Calculated properties

We ran r²SCAN on ditungsten carbide (W₂C) (No. 162) (-2.25% biaxial strain parallel to (0001)) and found that its density of states within about 0.2 eV of the Fermi energy is 0.570 states/eV per atom, its strain energy Es is 20.35 meV per atom and its average in-plane stress (σxx + σyy)/2 (tensile > 0) is -10.85 GPa.
We ran PBE on zinc-blende BeS (F-43m) and found that its average volume per atom is 14.5 Å³ per atom.
When CdZnSnO₄ (No. 74) is calculated with HSE06@PBE, the calculated lowest direct bandgap is 1.741 eV.
We ran PBE on ScVC₂ (No. 166) and found that its a is 3.074 Å, its length of lattice vector c is 15.42 Å, its crystal density is 4.735 g/cm³, its avg. NN distance rNN is 2.154 Å, its shortest V nearest-neighbour distance is 2.114 Å and its distance from vanadium to the furthest atom in its first coordination sphere is 2.114 Å.
When Ga₂AlP₃ (No. 156) (uniaxial ε_[0001] = +2%, ε⊥ = 0) is calculated with PBE0@PBE, the calculated band-gap energy is 2.85 eV.
We ran MACE-MPA-0 (machine-learned potential) on scandium tantalate (ScTaO₄) (No. 30) (ε_[001] = -1.6%, uniaxial) and found that its lowest zone-center optical phonon frequency (negative if imaginary) is 124.2 cm-1.
As measured, BiAsO4 (P21/c) has a volume of 13.35 Å³/atom (diffraction). When bismuth arsenate (BiAsO₄) (No. 82) is calculated with SevenNet-0 (machine-learned potential), the average volume per atom is 25.0 Å³ per atom.
We ran GFN1-xTB (tight binding) on SnGeBi₄Te₈ (No. 12) (-0.75% biaxial strain parallel to (001)) (remark: doubtful: it relaxed to a cell whose proportions differ from the given one's by over 8%) and found that its strain energy Es is 0.423 meV per atom and its average in-plane stress (σxx + σyy)/2 (tensile > 0) is -0.337 GPa.
We ran HSE06@PBE on Zn4S3Se (Pm) and found that its calculated band-gap energy is 2.98 eV.
We ran GFN1-xTB (tight binding) on InB5As6 (Amm2) (remark: doubtful: it relaxed to a cell whose proportions differ from the given one's by over 8%) and found that its average volume per atom is 17.5 Å³ per atom.
We ran PBEsol on Ni₆GeSi (No. 123) ((001) in-plane biaxial strain of -3%, no out-of-plane cell relaxation) (remark: doubtful) and found that its density of states within about 0.2 eV of the Fermi energy is 0.426 states/eV per atom.
When TaW₃Ag (No. 8) (ε_[001] = +2%, uniaxial) is calculated with PET-OMAD-S (machine-learned potential), the average volume per atom is 16.3 Å³ per atom.
We ran PET-OMAD-S (machine-learned potential) on Co₃NiSi₈ (No. 221) (-3% biaxial strain parallel to (110)) and found that its strain energy Es is 24.93 meV per atom and its average in-plane stress (σxx + σyy)/2 (tensile > 0) is -11.04 GPa.
We ran PBE on AsAl2BN4 (Pm) and found that its average nearest-neighbor distance at the 4-coordinate As site is 2.059 Å.
When Sn₂ZrTiO₆ (No. 225) is calculated with rSCAN (remark: doubtful: it includes the strain energy of another functional's geometry), the formation enthalpy is -2.47 eV per atom.
We ran PBEsol on InVC₂ (No. 160) (+1.5% biaxial strain parallel to (112̄0)) and found that its a is 3.431 Å, its length of lattice vector c is 16.54 Å, its crystal density is 5.689 g/cm³, its avg. NN distance rNN is 1.950 Å, its shortest V nearest-neighbour distance is 1.799 Å and its distance from vanadium to the furthest atom in its first coordination sphere is 2.039 Å.
When W5Nb (Cmmm) is calculated with rSCAN, the density of states within about 0.2 eV of the Fermi energy is 0.390 states/eV per atom.
We ran PBE on InAlP₂ (No. 115) (ε_[110] = +0.5%, uniaxial) (remark: without LO-TO splitting) and found that its maximum zone-center phonon frequency (no LO-TO splitting) is 400 cm-1.
When Pb2RuGeO6 (I4/m) is calculated with SevenNet-0 (machine-learned potential), the formation enthalpy is -1.15 eV per atom.
When Ru₄SiGe₃ (No. 146) is calculated with SevenNet-l3i5 (machine-learned potential), the Hill-averaged shear modulus GH is 48.45 GPa, the Young's modulus (Voigt–Reuss–Hill average) is 130.6 GPa, the single-crystal elastic constant C11 is 237.0 GPa, the single-crystal elastic constant C12 is 104.5 GPa, the single-crystal elastic constant C13 is 89.86 GPa and the single-crystal elastic constant C33 is 246.0 GPa.
We ran PBEsol on tetragonal hafnia (-1.6% biaxial strain parallel to (001)) and found that its strain energy Es is 11.39 meV per atom and its average in-plane stress (σxx + σyy)/2 (tensile > 0) is -10.40 GPa.
When V₅MnO₉F₃ (No. 38) is calculated with PBE+U, the magnetic moment is 0.61 μB per atom.
When Ti3Ta2Al11 (P4mm) is calculated with EAM (force field) (remark: without LO-TO splitting), the maximum zone-center phonon frequency (no LO-TO splitting) is 295 cm-1.
When InAlO3 (R3) is calculated with HSE06@PBE, the calculated band-gap energy is 3.97 eV.